Calculated properties

formula, symmetry, case, theory, remark, result, observed
Zr2CoGe4, Cmcm, -, DFT (PBE), -, cell volume per atom 17.2 Å³/atom, -
MgZnSnO4, Imma, +3% biaxial strain in the (001) plane, DFT (PBEsol), -, cell volume per atom 12.0 Å³/atom, -
Ga3Al3P5As, Pmm2, +0.5% uniaxial strain along [100], PET-MAD-S 1.6 (machine-learned potential), -, ΔE vs. the undeformed cell 0.203 meV atom⁻¹; stress along the uniaxial loading direction (positive for tension) 0.611 GPa, -
TaNb2TiCo8, P3m1, -, DFT (PBEsol), doubtful, ΔEf -0.24 eV/atom, -
PtS2, Pnnm, -, revPBE, -, ΔEf -0.10 eV/atom, PtS2 (P-3m1): formation enthalpy -26.64 kcal/mol (298 K)
NaNbN2, R-3m, +1% biaxial strain in the (0001) plane, SCAN, -, harmonic average of the effective mass of holes over crystal directions 0.309 m_e; ΔE vs. the undeformed cell 2.826 meV atom⁻¹; avg. in-plane stress (+ = tension) 4.303 GPa, -
anatase TiO2, I41/amd, -, DFT (PBE), -, "lowest optical-branch frequency at the BZ center (negative for an imaginary mode) 118.2 cm^-1; orientationally averaged electronic relative permittivity εr,∞ 6.715; static refractive index n(0) averaged over directions 2.591; birefringence Δn (ne − no) -0.107", "electronic permittivity 6.25 (anatase, at 600 nm), refractive index 2.6 (anatase, at 589 nm, natural mineral), size of the birefringence 0.073 (anatase, at 589 nm)"
ZrTi2N3, P-3m1, at 7.5 GPa, PET-OMat-S (machine-learned potential), without LO-TO splitting, maximum zone-center phonon frequency (no LO-TO splitting) 581 cm^-1, -
ZrHf3Si8, Amm2, -, DFT (PBEsol), doubtful: it includes the strain energy of another functional's geometry, ΔEf -0.68 eV/atom, -
Cs2SiSe3, C2/m, -, SevenNet-l3i5 (machine-learned potential), -, cell volume per atom 41.0 Å³/atom, -
MgAg3, Pm-3m, on the lattice of MgPd3, CHGNet 0.3.0 (machine-learned potential), -, G_VRH 32.53 GPa; VRH-averaged elastic modulus E 91.14 GPa; C11 174.4 GPa; C12 142.4 GPa; C44 52.15 GPa; Poisson's ratio (Voigt–Reuss–Hill average) 0.401, -
Ga3Al2Sb5, R3m, +3% uniaxial strain along [1-100], DFT (PBEsol), -, a-axis lattice constant 4.428 Å; unit cell dimension c 52.81 Å; mass per unit volume 4.938 g/cm^3; avg. NN distance rNN 2.658 Å; shortest Sb–neighbor distance in the first coordination shell 2.646 Å; first-shell Sb bond distance (max.) 2.692 Å, -
Co2SSb2O, Pm, +1.5% biaxial strain in the (010) plane, PET-OMAD-S (machine-learned potential), -, ΔE vs. the undeformed cell 3.844 meV atom⁻¹; avg. in-plane stress (+ = tension) 2.709 GPa, -
BST 50/50 (BaSrTi2O6), P4/mmm, +1.5% biaxial strain in the (100) plane, r2SCAN+rVV10, -, conduction-band effective mass 0.63 m_e, -
Ag4PdNiSn2, Pm, -1% biaxial strain in the (001) plane, DFT (PBEsol), -, electronic density of states near the Fermi level (within about 0.2 eV) 0.410 states/eV per atom; ΔE vs. the undeformed cell 1.713 meV atom⁻¹; avg. in-plane stress (+ = tension) -1.247 GPa, -
Pt2Ge, P6_3/mmc, at 6 GPa, DFT-LDA, -, electronic density of states near the Fermi level (within about 0.2 eV) 0.682 states/eV per atom, -
CdCrBO4, Ccc2, -, PBE+U, -, a-axis lattice constant 8.386 Å; cell length b 15.73 Å; unit cell dimension c 5.762 Å, -
Sc4Os2InAl, Pmmm, -, LAK, -, electronic density of states near the Fermi level (within about 0.2 eV) 0.283 states/eV per atom, -
ZrSiS, P4/nmm, +0.8% biaxial strain in the (110) plane, DFT (PBEsol), without LO-TO splitting, maximum zone-center phonon frequency (no LO-TO splitting) 376 cm^-1, "unstrained ZrSiS (tetragonal PbFCl-type, P4/nmm): highest zone-centre phonon 347 cm⁻¹ (single crystal, 300 K, Raman spectroscopy)"
KSrHfBiO6, F-43m, +1.5% biaxial strain in the (001) plane, vdW-DF-cx, -, cell volume per atom 14.8 Å³/atom, -
Cd3SeTe2, Imm2, -, PET-MAD-S 1.6 (machine-learned potential), -, cell volume per atom 33.0 Å³/atom, -
GeSi2O6, C2, "+2.4% uniaxial strain along [100], other dimensions held", HSE06 hybrid DFT, -, calculated Eg (direct) 6.610 eV, -
Pt2GeSi, Pmc2_1, -1% biaxial strain in the (001) plane, DFT (PBEsol), -, cell volume per atom 15.4 Å³/atom, -
InGa5P3As3, P3m1, -, r2SCAN meta-GGA, -, cell volume per atom 22.5 Å³/atom, -
cubic spinel cadmium indium oxide, -, +2.4% biaxial strain in the (001) plane, DFT (PBE), -, mass per unit volume 6.534 g/cm^3; avg. NN distance rNN 2.206 Å; shortest In–neighbor distance in the first coordination shell 2.198 Å; first-shell In bond distance (max.) 2.243 Å; ε⊥ (normal to the (001) plane) -3.129 %, "unstrained CdIn2O4 (spinel, Fd-3m): density 6.92 g/cm³ (powder)"
Ba2RuPbO6, P4/mmm, "+3.6% uniaxial strain along [100], other dimensions held", DFT (PBEsol), -, magnetic moment 0.29 μ_B/atom, -
NbW3, P2/m, -, DFT (PBEsol), -, cell volume per atom 16.1 Å³/atom, -
Mo3Ru6Ni, P3m1, +1% uniaxial strain along [1-100], PET-OMat-S (machine-learned potential), -, cell volume per atom 14.2 Å³/atom, -
barium rhenium hydride (BaReH9), P6_3/mmc, -, DFT (PBEsol), -, ΔEf -0.34 eV/atom, -
TiSnSe4, P2/m, -2% biaxial strain in the (100) plane, r2SCAN+D3(BJ), -, electronic density of states near the Fermi level (within about 0.2 eV) 0.214 states/eV per atom; ΔE vs. the undeformed cell 6.585 meV atom⁻¹; avg. in-plane stress (+ = tension) -2.198 GPa, -
Fe2PtPd3Ni2, Pmm2, -0.8% biaxial strain in the (001) plane, DFT (PBEsol), -, first-shell Pd bond distance (max.) 2.744 Å; ε⊥ (normal to the (001) plane) 0.949 %, -
dibismuth tritelluride (Bi2Te3), -, "atomically thin sheet, +3% uniaxial strain along a shortest lattice vector, other dimensions held", GLLB-SC, -, conduction-band effective mass 0.11 m_e, -